Simulation summary

| formula | space group | system | experimental value | functional | result |
|---|---|---|---|---|---|
| Ag2NiMnO4 | P2/c, monoclinic | - | - | r2SCAN+U | atomic volume 12 Å³ per atom |
| LuBi17In6O36(110) surface | P1, triclinic | - | - | r2SCAN meta-GGA | surface energy 0.4 J/m2 |
| Cu2NiSnO4 | P2/m, monoclinic | - | - | r2SCAN meta-GGA | crystallographic density Dx 6.32 g/cm3; energy relative to competing phases 22 meV per atom; cohesive energy per atom 4.55 eV atom⁻¹ |
| Ba3(BO3)As | P63/mmc, hexagonal | - | - | first-order quasi-harmonic phonons in HSE06 (with r2SCAN's k-mesh correction) | HSE06 share of the thermal expansion from γ > 0 modes offset by γ < 0 modes at room temperature 0.00 %; linear thermal expansion coefficient along the a axis at room temperature (HSE06) 9.3 ppm/°C; axial TEC (1/b)(db/dT) at room temperature from HSE06 9.3 ppm/°C; thermal expansion coefficient along the c axis at room temperature (HSE06) 25.1 ppm/°C; lowest eigenvalue of the HSE06 thermal expansion tensor αij at room temperature 9.3 ppm/°C; maximum linear thermal expansion coefficient over all directions at room temperature (HSE06) 25.1 ppm/°C |
| Zn26SnO27 | F-43m, cubic | - | - | HSE06 hybrid DFT | calculated band gap including spin-orbit coupling 1.11 eV; crystallographic density Dx 5.70 g/cm3; energy relative to competing phases 41 meV per atom |
| W5MnB18 | P3m1, trigonal | - | - | DFT-LDA | atomic volume 9 Å³ per atom |
| Ir3Ge4 | C2/m, monoclinic | - | - | r2SCAN meta-GGA | B0 146 GPa |
| CuAg | P4/nmm | - | - | r2SCAN meta-GGA | calculated band gap 0.0 eV |
| CaNi7C32O32 | R3 | - | - | r2SCAN+rVV10 | shear modulus 4 GPa; elastic modulus 10 GPa |
| ordered PbHf0.75Ti0.25O3 | Pm, monoclinic | - | - | HSE06 hybrid DFT | calculated band gap including spin-orbit coupling 3.62 eV |
| Cu3AsS4 | P-43m | - | - | RPBE | N adsorption energy (RPBE) 1.83 eV |
| AlB2 | P6/mmm, hexagonal | - | formation enthalpy = -16 kcal/mol (298 K) | DFT (PBEsol) | formation energy per atom -0.1 eV atom⁻¹ |
| Hg2SnSe4 | I-4 | - | - | r2SCAN+rVV10 | B0 35 GPa |
| TiW2Re | F-43m | - | - | r2SCAN meta-GGA | crystallographic density Dx 16.22 g/cm3; cohesive energy per atom 7.24 eV atom⁻¹; density of states at the Fermi level 0.428 per eV per atom |
| CsGaS2-mC16(010) surface | C2/c, monoclinic | - | - | r2SCAN meta-GGA | VBM depth below vacuum 4.9 eV |
| La2Mo3O12 | C2/c, monoclinic | - | - | an estimate of Ce³⁺'s light (PBEsol ΔSCF and a learned potential's force constants, scaled to measurement) | predicted energy of the 5d–4f luminescence of Ce³⁺ 2.68 eV |
| NiAl2O4 | Fd-3m | - | - | r2SCAN meta-GGA | shear modulus 66 GPa; elastic modulus 180 GPa |
| B2 ZrRh | - | - | - | r2SCAN meta-GGA | formation energy per atom -0.8 eV atom⁻¹ |
| Y5Ir2In4 | Pbam, orthorhombic | - | - | r2SCAN meta-GGA | crystallographic density Dx 8.05 g/cm3; energy relative to competing phases -5 meV per atom; cohesive energy per atom 4.82 eV atom⁻¹; density of states at the Fermi level 0.53 per eV per atom |
| CrB-type YSi | - | - | - | a learned potential, at 300 K with vibrations, on a structure that the potential relaxed and DFT didn't | mean atomic volume at room temperature from a machine-learned force field with lattice vibrations 21.47 Å³ per atom |
| YSc3O6 | P21/m | temperature: 300, carriers: electrons, doping: 19 | - | r2SCAN meta-GGA | electron mobility μe at room temperature along the second-highest-mobility axis (AMSET) 42 cm2/V·s; POP share of the total electron scattering rate at room temperature (pure crystal) 96 %; electron POP scattering rate at room temperature (undoped crystal) 34.9 per ps; electron drift mobility μ computed using AMSET at a carrier density of 10¹⁹ cm⁻³ and 300 K 43 cm2/V·s; electrical conductivity at an electron concentration of 10¹⁹ cm⁻³ and 300 K (AMSET) 69 S/cm; maximum n-type power factor along the best axis at room temperature (AMSET) 9.0 μW/(cm K²) |
| MnFe3O5 | Cmcm, orthorhombic | - | - | r2SCAN+U+rVV10 | crystallographic density Dx 5.50 g/cm3; energy relative to competing phases 41 meV per atom |
| LuCuO3(201) surface | Pnma, orthorhombic | - | - | r2SCAN+U | surface energy 1.3 J/m2 |
| AgBiW2O8 | C2/m, monoclinic | - | - | HSE06 hybrid DFT | calculated band gap 3.9 eV |